[r²SCAN+rVV10] WMoTe4 [Pmmn]: cell volume per atom = 26 Å3/atom
[r²SCAN+U] Co2As2O5 [C2]: cell volume per atom = 18 Å3/atom
[r2SCAN] W16Mo15Sb [Immm]: cell volume per atom = 16 Å3/atom
[r²SCAN+rVV10] Li2Ag4Ca3Mg3F18 [P4/mmm]: cell volume per atom = 12 Å3/atom
[r²SCAN+D4] NbTe2 [R3m]: cell volume per atom = 28 Å3/atom [experiment: NbTe2 (C2/m): volume = 26.20 Å³/atom (diffraction)]
[r²SCAN+D4] Ra5Hg3Sb [Cmmm]: cell volume per atom = 43 Å3/atom
[r2SCAN] NdCo2Al [Pmma]: cell volume per atom = 18 Å3/atom
[r2SCAN] ReSiB [I4mm]: cell volume per atom = 11 Å3/atom
[r2SCAN] Mn4SnGe [P4/nmm]: cell volume per atom = 16 Å3/atom
[PBE0] ScGa3O6 [Pna21]: cell volume per atom = 11 Å3/atom
[r2SCAN] Sm2O2(CO3) [C2/c]: cell volume per atom = 13 Å3/atom
[r²SCAN+D4] La5Pt2Bi3Sb2 [P-3m1]: cell volume per atom = 31 Å3/atom
[r²SCAN+rVV10] Mo2N3 [P-3m1]: cell volume per atom = 10 Å3/atom
[r2SCAN] Ti4GaPb2C2 [P63/mmc]: cell volume per atom = 17 Å3/atom
[r²SCAN0] ZnPd7BrF15 [P1]: cell volume per atom = 13 Å3/atom
[BEEF-vdW] Gd2Pt2O7 pyrochlore: cell volume per atom = 13 Å3/atom
[r²SCAN+U+rVV10] CsMoReO7 [Cmc21]: cell volume per atom = 16 Å3/atom
[HSE06] Ti3GeO8 [C2/m]: cell volume per atom = 11 Å3/atom
[r2SCAN] Zr5O4 [I4/m]: cell volume per atom = 13 Å3/atom
[HSE06] CeMgV2O8 [C2/m]: cell volume per atom = 14 Å3/atom
[r2SCAN] Pt4Si [P4/nmm]: cell volume per atom = 15 Å3/atom
[r²SCAN+U] Co3O4(OH)2 [Pnma]: cell volume per atom = 8 Å3/atom
[r2SCAN] Sc6AsS3 [P21/m]: cell volume per atom = 20 Å3/atom
[r2SCAN] NiPt2InSb2 [P63/mmc]: cell volume per atom = 19 Å3/atom